PET-MAD-S 1.6+D3(BJ) (machine-learned potential) gives BiSb3Te6 (R3m) a mean atomic volume of 33.4 Å^3/atom. HSE06@PBE predicts that Sn5ZnO6 (Pmm2) (+2% uniaxial strain along [010]) has a computed bandgap energy of 0.66 eV. PET-OMat-S (machine-learned potential) gives VHf<sub>6</sub>SiC<sub>4</sub> (P-6m2) a ΔE<sub>f</sub> of -0.72 eV atom⁻¹. PET-OMat-S (machine-learned potential) predicts that ordered Ta<sub>0.2</sub>Nb<sub>0.8</sub>P (C2/m) (remark: without LO-TO splitting) has a highest Γ-point phonon frequency of 403 cm-1. DFT (PBEsol) gives Ge<sub>3</sub>Hf<sub>2</sub>SnO<sub>9</sub> (P3m1) a mean atomic volume of 13.8 Å^3/atom. MACE-MPA-0 (machine-learned potential) gives GaSbN2 (P3m1) a mean atomic volume of 17.3 Å^3/atom. DFT-LDA gives WPbS<sub>3</sub>Se (P3m1) (at 3 GPa) a DOS within ~0.2 eV of E<sub>F</sub> of 0.618 states/eV per atom. LAK gives Tc<sub>2</sub>N (P6<sub>3</sub>/mmc) (remark: doubtful: it includes the strain energy of another functional's geometry) a ΔE<sub>f</sub> of -0.22 eV atom⁻¹. rev-vdW-DF2 gives Ge4SSe2Te (Pm) (remark: doubtful) an electron effective mass of 0.24 m0. Measurements on unstrained FeB (Pnma) find a volume of 8.23 Å³/atom (300 K, diffraction). DFT (PBE) predicts that B27 FeB (under biaxial strain of +2.4% in the (100) plane) has a mean atomic volume of 8.1 Å^3/atom. DFT (PBE) predicts that ReMoS<sub>2</sub>Te<sub>2</sub> (P-6m2) has a DOS within ~0.2 eV of E<sub>F</sub> of 0.345 states/eV per atom. HSE06@PBE predicts that Si2GeO6 (C2) (-1.5% biaxial strain in the (001) plane) has a computed direct gap E<sub>g</sub>,dir of 6.697 eV.